First-principles data

With r2SCAN+rVV10, we obtain for Ti₃NbS₈ (R3̄m) a titanium 3d occupation number per atom of 2.7, a niobium 4d occupation number per atom of 3.8, a sulfur 3p occupation number per atom of 4.5 and a DOS-weighted average of E − EF over occupied S 3p states of -3.36 eV.
Calculations on KRaY(BO₃)₂ (R3m) with DFT-r2SCAN yield a hole effective mass in the ab plane of 1.2 mₑ.
Calculations on Ti₂ZnN (Cmcm) with DFT-r2SCAN yield a real relative permittivity (n² − k²) at 633 nm of 2.5 and an imaginary permittivity ε″ at 633 nm of 20.
Calculations on Zr5Fe4Rh (P4/mmm) with DFT-r2SCAN yield an unscreened Drude ħω_p of 4.25 eV, a minimum unscreened plasma energy over polarizations of 2.64 eV, a first (lowest) plasmon energy of 15.72 eV, a solar absorptance of an opaque sample of 43 %, a fraction of daylight transmitted by a 10-nm-thick film of 25 % and a hyperbolic bandwidth of 0.00 eV.
Calculations on C₁₄H₁₆N₆O₂ (Cc) with r2SCAN+rVV10 shifted to the HSE06 gap yield a n at 589 nm along the indicatrix axis 19° from the crystallographic c axis of 1.76, a refractive index along the b axis at 589 nm of 1.77 and a refractive index at 589 nm in a direction 36° from the a axis of 1.99.
With DFT-HSE06, we obtain for ordered Hf₀.₅Ti₀.₅S₃ (Pm) a computed bandgap energy of 1.47 eV.
Calculations on GeVSe₃ (P1̄) with r2SCAN+rVV10 yield a ΔE_hull of 23 meV/atom, an energy of cohesion of 4.04 eV/atom and a density of 5.29 g/cm^3.
With DFT-r2SCAN, we obtain for Mg2RuZn6 (C2/m) a heat of formation of -0.11 eV/atom.
With r2SCAN+rVV10, we obtain for C₁₀H₁₀AuN₂S₈ (P1̄) a mean atomic volume of 13.1 Å³/atom. In experiments on it, the volume is 13.30 Å³/atom (150 K, diffraction).
With DFT-r2SCAN, we obtain for Ca₂Pd₃Bi₂ (C2/m) a bulk elastic modulus of 70 GPa.
Calculations on Y₂Pt₅Cu₅ (Pmmm) with DFT-r2SCAN yield a CIELAB lightness L* of 83, a CIELAB a* of 0.00, a CIE 1976 b* coordinate of 0.00 and a CIELAB chroma of 0.00.
With r2SCAN+rVV10, we obtain for C₄H₆CuN₆Na₂O₄ (P2/c) an elastic modulus c44 of 11.9 GPa, an elastic modulus c55 of 13.6 GPa, an elastic modulus c66 of 9.5 GPa, an elastic modulus c15 of -4.3 GPa, an elastic modulus c25 of 3.3 GPa and an elastic modulus c35 of -4.7 GPa.
Calculations on C10H12I8N2Te (C2/c) with r2SCAN+rVV10 yield a computed smallest direct band-gap energy Eg,dir of 1.23 eV and a computed band gap in the presence of spin-orbit coupling of 1.05 eV.
With DFT-r2SCAN, we obtain for CaMg₉Al₃ (C2/m) a real relative permittivity (n² − k²) at 633 nm of -27 and an imaginary permittivity ε″ at 633 nm of 20.
With DFT-r2SCAN, we obtain for Ni9Sn2Ge (P4/mmm) a log-log slope of magnetic moment versus volume of 3.03 and a bulk modulus B of 194 GPa.
Calculations on InAlSnF₆ (Cm) with r2SCAN+rVV10 yield a principal EFG component Vzz at the In site of -5.80 ×10²¹ V/m², a quadrupole asymmetry parameter for indium of 0.21, a modulus of the indium nuclear quadrupole coupling e²Qq/h of 108 MHz, a highest nuclear quadrupole resonance frequency of indium of 18.0 MHz, a principal EFG component Vzz at the Al site of -0.47 ×10²¹ V/m² and a quadrupole asymmetry parameter for aluminum of 0.49.
With DFT-r2SCAN, we obtain for TiTa₂C₃ (Immm) a real relative permittivity (n² − k²) at 633 nm of -1.3 and an imaginary permittivity ε″ at 633 nm of 8.4.
With DFT-r2SCAN, we obtain for CaCuZnSn₂ (I4̄m2) a CIELAB lightness L* of 76, a CIELAB a* of -1, a CIE 1976 b* coordinate of -7 and a CIELAB chroma of 7.
Calculations on ordered Zr₀.₂₅Ti₀.₇₅Au (P4mm) with DFT-r2SCAN yield a volume-specific absorption cross-section σ_abs/V of a small sphere in H₂O (400–700 nm) of 14 μm²/μm³ and a volume-specific absorption cross-section σ_abs/V of a small sphere in H₂O (700–1350 nm) of 4.1 μm²/μm³.
Calculations on C4H10Cl4NbS2 (P21) with r2SCAN+rVV10 yield a hole effective mass along the c axis of 13 mₑ.
Calculations on Ba₆Rh₂As (C2/m) with r2SCAN+rVV10 yield an elastic modulus c44 of 4.7 GPa, an elastic modulus c55 of 12.2 GPa, an elastic modulus c66 of 23.2 GPa, an elastic modulus c15 of -3.7 GPa, an elastic modulus c25 of -6.0 GPa and an elastic modulus c35 of 10.0 GPa.
With DFT-r2SCAN, we obtain for Na₃LaTi₂Nb₂O₁₂ (C2) a computed smallest direct band-gap energy Eg,dir of 2.61 eV.
With DFT-r2SCAN, we obtain for CuAg₉ (Cmmm) a ⟨q_Bader⟩(Cu) of 0.13 e and a ⟨q_Bader⟩(Ag) of -0.01 e.
Calculations on Rb₃OI (P6₃/mmc) with r2SCAN+rVV10 yield a mean atomic volume of 34.2 Å³/atom.
Calculations on BaPd₆Au₆ (Immm) with DFT-r2SCAN yield a principal EFG component Vzz at the Ba site of 0.87 ×10²¹ V/m², a quadrupole asymmetry parameter for barium of 0.56, a modulus of the barium nuclear quadrupole coupling e²Qq/h of 4.97 MHz and a highest nuclear quadrupole resonance frequency of barium of 2.61 MHz.
With DFT-r2SCAN, we obtain for La3ZnIn2 (P-3m1) an interband ε2 at 3 eV of 9.4 and an interband ε2 at 5 eV of 5.7.
Calculations on Tl₂PuSnS₄ (P2/m) with r2SCAN+rVV10 yield a computed band gap in the presence of spin-orbit coupling of 0.00 eV.
Calculations on Ba₃Au₃Ga₂ (Cmcm) with DFT-r2SCAN yield a barium 5p occupation number per atom of 6.0, a DOS-weighted average of E − EF over occupied Ba 5p states of -14.09 eV, a gold 5d occupation number per atom of 9.7, a DOS-weighted average of E − EF over occupied Au 5d states of -4.65 eV, a gallium 4s occupation number per atom of 1.6 and a DOS-weighted average of E − EF over occupied Ga 4s states of -5.98 eV.
Calculations on Pb2GdAl3O8 (Pn-3m) with DFT-r2SCAN yield an elastic modulus c11 of 152 GPa, an elastic modulus c12 of 85.7 GPa and an elastic modulus c44 of 67.6 GPa.
Calculations on Ca₂WMoO₆ (P2₁/c) with r2SCAN+U yield an electron effective mass along b of 1.3 mₑ, an electron mass parallel to the a-axis of 1.7 mₑ and a conduction-band effective mass normal to the (001) plane of 7.6 mₑ.
With r2SCAN+rVV10, we obtain for C₈H₁₂N₈O₅ (P1̄) a carbon 2p occupation number per atom of 2.0, a DOS-weighted average of E − E_VBM over occupied C 2p states of -5.84 eV, a hydrogen 1s occupation number per atom of 0.5, a DOS-weighted average of E − E_VBM over occupied H 1s states of -7.21 eV, an oxygen 2p occupation number per atom of 4.8 and a DOS-weighted average of E − E_VBM over occupied O 2p states of -3.03 eV.
Calculations on RbTlCl2F2 (Cmcm) with DFT-HSE06 yield a computed smallest direct band-gap energy Eg,dir of 3.68 eV, a computed band gap in the presence of spin-orbit coupling of 3.49 eV and a computed Eg^dir (with SOC) of 3.69 eV.